When a sheet of MgPSe3 (R-3) (2 monolayers) is calculated with r2SCAN+D3(BJ), the calculated energy band gap is 2.47 eV.
We ran HSE03 on the (100) ramsdellite TiO2 surface (18.8 Å slab) and found that its calculated energy band gap is 3.93 eV. Experimentally, bulk TiO2 (anatase, I41/amd) has a band gap of 3.2 eV.
When the (11-20) Mg2STe surface (R3m) (12.8 Å slab) is calculated with HISS+SOC, the calculated energy band gap is 3.19 eV.
We ran r2SCAN meta-GGA on the (110) FeRhPd surface (P4/nmm) (7.6 Å slab) and found that its calculated energy band gap is 0.00 eV.
When IrPt3 (Pm-3m) is calculated with r2SCAN meta-GGA, the calculated energy band gap is 0.00 eV.
When a (001) film of Mg2Zr2Zn (film thickness ~10 Å, plane indexed on the ordered lattice, Hg replacing the outermost Mg atoms) is calculated with DFT (PBEsol), the calculated energy band gap is 0.00 eV.
We ran DFT-LDA on Co2N (Pnnm) and found that its calculated energy band gap is 0.00 eV.
When SiTe (C2) is calculated with HSEsol, the calculated energy band gap is 0.77 eV. In experiments on SiTe (amorphous), the optical gap is 1.24 eV (mobility edge to mobility edge transition, pump-probe reflectivity).
We ran HSEsol on the (100) surface plane of okayamalite (Ca2B2SiO7) (7.1 Å slab) and found that its calculated energy band gap is 6.00 eV.
We ran r2SCAN+D3(BJ)+SOC on the (11-20) surface of PtPd3 (P-6m2) (4.1 Å film) and found that its calculated energy band gap is 0.00 eV.
When the (001) ScNbGe surface (P4/nmm) (22.1 Å slab) is calculated with DFT (PBEsol), the calculated energy band gap is 0.00 eV.
We ran r2SCAN meta-GGA on the (10-10) surface of BaGdO3 (R-3c) (5.3 Å film) and found that its calculated energy band gap is 0.72 eV.
We ran HSE06 hybrid DFT on a (100) film of InGa3 (film thickness ca. 8 Å, Miller indices {110} referred to the underlying tetragonal lattice) and found that its calculated energy band gap is 0.00 eV.
We ran B3PW91 on CsRbNa2Zn2S4 (C2) and found that its calculated energy band gap is 3.81 eV.
When the (010) Cs2CaCd2S4 surface (C2/m) (8.4 Å slab) is calculated with HSE12, the calculated energy band gap is 2.70 eV.
When the (11-20) SrMgPd2 surface (R-3m) (9.0 Å slab) is calculated with HSE06 hybrid DFT, the calculated energy band gap is 0.00 eV.